First-principles data

We ran PET-OMat-S (machine-learned potential) on Ta2HfSi6 (C222) and found that its G_VRH is 114.1 GPa and its Young's modulus E in the Hill approximation is 278.6 GPa. We ran BLYP on double perovskite Ba2InNbO6 and found that its cell volume per atom is 15 Å^3/atom. When ZnAl4 (R-3m) is calculated with PBE, the cell volume per atom is 16 Å^3/atom. We ran HSE06@PBE on 4H-SiC ((0001) in-plane biaxial strain of +2.4%) and found that its theoretical E_g^dir is 4.301 eV. When unstrained SiC (cubic, F-43m) is measured, the smallest direct gap is 6.0 eV (300 K). When a two-dimensional structure of CaCdCl4 (-1.5% in-plane uniaxial strain perpendicular to the shortest lattice vector) is calculated with PBE, the theoretical energy band gap is 4.1 eV. When monoclinic ordered Sn0.5Si0.5Se2 (P2) is calculated with MACE-MPA-0 (machine-learned potential), the cell volume per atom is 30 Å^3/atom. We ran r2SCAN on WMoO6 (Amm2) (+2% biaxial strain in the (001) plane, other dimensions held) (remark: without LO-TO splitting) and found that its highest-frequency Γ mode without LO–TO splitting is 921 cm⁻¹. When orthorhombic CoO (Cmc21) is calculated with PET-OMat-S (machine-learned potential) (remark: doubtful), the cell volume per atom is 12 Å^3/atom. As measured, CoO (Fm-3m) has a volume of 9.65 Å³/atom (diffraction).